First-principles data

1. lead cadmium sulfide PbCdS2 (#156), at 2 GPa: r2SCAN cell length a 4.125 angstrom, cell length c 7.781 angstrom, ρ 5.557 g cm⁻³, nearest-neighbor distance averaged over all atoms 2.585 angstrom, shortest S–neighbor distance in the first coordination shell 2.509 angstrom, longest S bond length in the first coordination shell 2.745 angstrom
2. calcium magnesium lead germanide Ca2MgPbGe2 (#115): MACE-MPA-0 (machine-learned potential) bulk modulus B0 36 GPa
3. Ge5Si9 (C2), +0.8% biaxial strain in the (001) plane: r2SCAN mean atomic volume 21.3 Å³/atom
4. magnesium cadmium zinc oxide MgCd2ZnO4 (#156), +1.2% biaxial strain in the (10-10) plane: HSE06 calculated bandgap 1.46 eV
5. GaLiSTe (#6): PET-OMat-S (machine-learned potential) (remark: doubtful: the cell's symmetry or starting geometry may have kept it from a lower structure) ΔEf -0.63 eV/atom
6. sodium lutetium manganese oxide NaLuMn2O6 (#31): r2SCAN maximum atom-resolved spin moment 2.880 μ_B
7. Na6ZnSn2 intermetallic (#12), -0.8% biaxial strain in the (010) plane: LDA D(E) averaged from about 0.2 eV below to about 0.2 eV above EF 0.099 states/eV per atom, energy difference ΔE with respect to the unstrained lattice 0.434 meV atom⁻¹, average in-plane stress (σxx + σyy)/2 (tensile > 0) -0.404 GPa
8. B2 TiRu (Pm-3m), -2.4% uniaxial strain along [110]: PET-OMat-S (machine-learned potential) mean atomic volume 14.5 Å³/atom; vs measured: unstrained TiRu (Pm-3m): volume 14.42 Å³/atom (diffraction)
9. PbSnBi2 intermetallic (#156), -0.75% biaxial strain in the (0001) plane: MS2 (remark: doubtful) average band velocity magnitude at EF 6.072 10⁵ m/s
10. barium niobium lead oxide Ba2NbPbO6 (#123): MACE-MPA-0 (machine-learned potential) elastic stiffness c44 42.16 GPa
11. W3Co3Ge2Si (P-6): revPBE calculated bandgap 0.00 eV
12. Ga6Te3SeS2, sheet: LDA calculated bandgap 1.44 eV
13. TaCoAl4 (R-3m): PBE mean atomic volume 16.8 Å³/atom
14. Ag2SeP (#166): PBEsol ΔEf 0.18 eV/atom
15. sodium iron oxide Na2FeO4 (#63), no spin: r2SCAN total energy with respect to the ferromagnetically initialised solution 826.0 meV per Fe atom
16. GeC (#51): r2SCAN cell length a 3.158 angstrom, unit-cell edge length b 3.246 angstrom, cell length c 9.559 angstrom, ρ 5.737 g cm⁻³, nearest-neighbor distance averaged over all atoms 1.923 angstrom
17. Ge2Ga2S5 (#164): PW91 calculated bandgap 0.00 eV
18. copper cadmium tin oxide Cu2CdSnO4 (#12): r2SCAN ΔEf -1.20 eV/atom
19. ZrSiC2 (#186), -1% biaxial strain in the (0001) plane: PBEsol perpendicular strain ε⊥ along the (0001) normal 0.529 %
20. AgCuAl2 intermetallic (#187), -1% biaxial strain in the (0001) plane: r2SCAN calculated bandgap 0.00 eV
21. GaInNAs (#156): r2SCAN D(E) averaged from about 0.2 eV below to about 0.2 eV above EF 0.092 states/eV per atom
22. tin silicide Sn3Si5 (#215), +1.2% uniaxial strain along [111]: WC calculated lowest direct band-gap energy E_dir 0.488 eV
23. Ba2ZrNbO6 (P4/mmm), -2% uniaxial strain along [100]: PBE mean atomic volume 14.4 Å³/atom
24. SiC3 (#115), +3% biaxial strain in the (001) plane: LDA calculated lowest direct band-gap energy E_dir 1.606 eV
25. cubic ScN, on the lattice of HfN: TPSS D(E) averaged from about 0.2 eV below to about 0.2 eV above EF 0.019 states/eV per atom
26. titanium tantalum nitride Ti2TaN3 (#71): SevenNet-l3i5 (machine-learned potential) Hill shear modulus 104.5 GPa, polycrystalline Young's modulus (Hill) 280.6 GPa
27. chromium ruthenium arsenide CrRuAs2 (#26), on the lattice of CrFeAs2: PBEsol net spin moment 0.46 μ_B/atom
28. CuPt-ordered GaInAs2 (#160): LDA mean atomic volume 24.7 Å³/atom
29. magnesium cadmium zinc telluride MgCdZnTe3 (#156): HSE06@PBE calculated lowest direct band-gap energy E_dir 1.806 eV
30. Li4AsI (#139): LDA lowest zone-centre optic mode frequency (negative when imaginary) -60.56 1/cm
31. PbSi4C5 (R3m), +2.4% biaxial strain in the (0001) plane, other dimensions held: PBE+D3 conduction-band effective mass 0.30 mₑ
32. V5C2N3 (#166), at 8 GPa: PBEsol cell length a 2.868 angstrom, cell length c 35.37 angstrom, ρ 6.342 g cm⁻³, nearest-neighbor distance averaged over all atoms 2.017 angstrom